Computed values

We ran revTPSS on mixed-valence perovskite AuCsI3 and found that its unit-cell parameter a is 8.295 Å and its lattice parameter c is 12.212 Å. In experiments on it, a = 8.284, c = 12.092 Å (297 K, diffraction).

When monoclinic Mo4Y2O15 (P2_1/c, #14) is calculated with r²SCAN, the cell parameter along the b axis is 9.606 Å, the lattice parameter c is 10.592 Å and the interaxial angle β is 105.28 degrees. Experimentally, it has a = 6.811, b = 9.583, c = 10.512 Å (monoclinic, single crystal, 293 K, single-crystal X-ray diffraction, on the paper's own axes).

When CdI2-type VCl2 is calculated with revPBE+D3 (remark: in its own antiferromagnetic order), the magnetization M is 0.0 μB per atom.

When tetragonal AgLaSb2 (P4/nmm, #129) is calculated with optB88-vdW, the cell volume per atom is 27 A^3/atom.

When triclinic WOF4 (P-1, #2) is calculated with r²SCAN, the formation energy is -2.7 eV atom⁻¹. Measurements on WOF4 (C2/m) find a formation enthalpy of -1414.5 kJ/mol (298 K).

We ran optB86b-vdW on α-SnO (P4/nmm) and found that its calculated bandgap energy is 0.1 eV. In experiments on SnO (P4/nmm), the band gap is 0.7 eV (indirect, optical absorption).

We ran PET-OMATPES (a learned potential that was trained on r²SCAN), at its own relaxed structure and not DFT's on fluorite-type HgF2 and found that its cell volume per atom is 14 A^3/atom. Measurements on it find a volume of 14.17 Å³/atom (diffraction).

When InVO4 (Cmcm) (on the r2SCAN structure) is calculated with HISS, the calculated smallest valence-to-conduction band separation at the same k-point is 5.48 eV.